Calculated properties

tetragonal intermetallic Fe4Co [No. 139] | DFT (PBEsol) | net magnetic moment 2.33 μB/atom
orthorhombic hafnium vanadium oxide HfVO4 [No. 65], (010) slab, 13.2 Å film | DFT (PBEsol) | net magnetic moment 0.17 μB/atom
beta-cobalt | DFT (PBEsol) | net magnetic moment 1.67 μB/atom; vs experimental value: saturation moment per atom = 1.7 μB (close-packed cubic)
intermetallic CoCuAl, (100) thin film, about 7 Å thick, with Sn for the outermost Al | DFT (r2SCAN) | net magnetic moment 0.49 μB/atom
Fe2Co [Fmmm] | DFT (PBEsol) | net magnetic moment 2.22 μB/atom
EuO [Fm-3m] | DFT (r2SCAN) | net magnetic moment 3.48 μB/atom; vs experimental value: saturation moment per atom = 3.4 μB (rock-salt)
trigonal manganese zinc sulfide MnZnS2 [No. 156], (11-20) slab, 3.8 Å film | hybrid DFT (HSE06) (remark: not the ground state) | net magnetic moment 1.25 μB/atom
titanium chromium antimonide TiCrSb2, (10-10) thin film, about 14 Å thick, with As for the outermost Sb | DFT (PBEsol) | net magnetic moment 0.61 μB/atom
monoclinic iron nickel boride FeNi2B3 [No. 12] | DFT (r2SCAN) | net magnetic moment 0.23 μB/atom
CoCu2 [Fm-3m], (111) surface, 16.0 Å film | DFT (PBE) (remark: doubtful: the cells may differ in a second way, such as a distortion that only some of them made, so their differences needn't come from the stated change) | net magnetic moment 0.59 μB/atom
orthorhombic niobium tungsten vanadium oxide Nb2WVO8 [No. 35] | DFT (PBEsol) (remark: not the ground state) | net magnetic moment 0.19 μB/atom
MnP-type iron monophosphide [No. 62], (100) slab, 7.6 Å film | DFT (PBEsol) (remark: not the ground state) | net magnetic moment 0.45 μB/atom
rhombohedral intermetallic FeNi [No. 166] | DFT (PBE) | net magnetic moment 1.61 μB/atom; vs experimental value: Fe0.5Ni0.5 (alloy, Fm-3m): saturation moment per atom = 1.69 μB (experimental value quoted from Swartzendruber et al.)
silver titanium germanide AgTiGe, (10-10) thin film, about 12 Å thick (on the ordered crystal's own axes) | DFT (PBEsol) | net magnetic moment 0.12 μB/atom
hexagonal Tl2VCS [No. 187], (11-20) slab, 6.8 Å film | DFT-LDA (remark: doubtful) | net magnetic moment 0.13 μB/atom
monoclinic intermetallic FeCo2Pd5 [No. 6] | DFT (PBEsol) | net magnetic moment 1.03 μB/atom
Hf2VSe6 [C2/m] | PBE+D3(BJ) | net magnetic moment 0.13 μB/atom
tetragonal NdOI [No. 129], 2D slab, 1 layer | r2SCAN+D3(BJ) | net magnetic moment 1.00 μB/atom
rhombohedral Fe2Co2PdPtMn2 [No. 160] | DFT (PBEsol) | net magnetic moment 2.12 μB/atom
orthorhombic vanadium tantalum oxide VTaO4 [No. 22] | DFT (r2SCAN) | net magnetic moment 0.33 μB/atom
tetragonal intermetallic CeGa2Al2 [No. 139], (100) slab, 4.2 Å film | DFT (PBE) | net magnetic moment 0.21 μB/atom
FePtNi6 [Fm-3m] | TPSS | net magnetic moment 0.87 μB/atom
NiAs-type chromium monotelluride, (11-20) slab, 10.1 Å film | hybrid DFT (HSE06) | net magnetic moment 2.00 μB/atom
tetragonal gadolinium vanadate (GdVO4) [No. 141], (110) slab, 5.1 Å film | DFT (PBE) | net magnetic moment 1.17 μB/atom
rhombohedral chromium tribromide | LDA+U | net magnetic moment 0.75 μB/atom; vs experimental value: saturation moment per atom = 0.75 μB (BiI3 type, saturation magnetization, easy axis c)
intermetallic CoAg, (11-20) thin film, about 8 Å thick, with Al for the outermost Ag | DFT (PBEsol) | net magnetic moment 0.81 μB/atom
tetragonal potassium magnesium chromium fluoride K2MgCrF6 [No. 139] | DFT-LDA | net magnetic moment 0.40 μB/atom
orthorhombic intermetallic CoCu3 [No. 47], (110) slab, 8.1 Å film | DFT (PBEsol) | net magnetic moment 0.41 μB/atom
monoclinic indium vanadium selenide InVSe4 [No. 10], 2D slab, 1 layer | DFT (PBEsol) | net magnetic moment 0.06 μB/atom
hexagonal vanadium monoselenide (VSe) [No. 194], (11-20) slab, 7.3 Å film | PW91 (remark: not the ground state) | net magnetic moment 0.97 μB/atom
rhombohedral sodium chromium selenide NaCrSe2 [No. 166] | r2SCAN+rVV10 | net magnetic moment 0.75 μB/atom; vs experimental value: saturation moment per atom = 0.75 μB (single crystal, in a saturating field, 2 K, SQUID magnetometry)
chromium (Cr), (111) thin film, about 11 Å thick, with Fe for the outermost Cr | DFT (r2SCAN) (remark: doubtful) | net magnetic moment 0.40 μB/atom